Computed values

compound & space group & system & functional & remark & electron affinity [eV] & measured \\
\hline
magnesium tin nitride & P3m1 & (11-20) slab, 5.1 Å thin film & LAK & - & 4.76 & - \\
BaHfTe$_3$ & Pnma & (100) slab, 8.0 Å thin film & PBE0@PBE & - & 3.81 & - \\
In3GaTe4 & Pm & sheet, 2 layers & LDA & doubtful & 4.32 & - \\
ordered Cd$_{0.5}$Zn$_{0.5}$S & R3m & (11-20) slab, 5.9 Å thin film & HSE06 & - & 3.47 & - \\
In2O3 & C2/m & (100) surface, 11.6 Å film & PW91 & - & 5.64 & In2O3 (Ia-3): electron affinity = 4.5 eV \\
orthorhombic germanium monoselenide & - & 2D form, 4 monolayers & LAK & - & 3.53 & GeSe (Pnma): electron affinity = 4.27 eV (ionisation energy less the band gap) \\
Bi2SSeTe & R3m & sheet, 2 layers & PBEsol+D3(BJ) & doubtful & 4.52 & - \\
Al$_2$GaAs$_3$ & Imm2 & (010) slab, 12.2 Å thin film & SCAN & - & 4.09 & - \\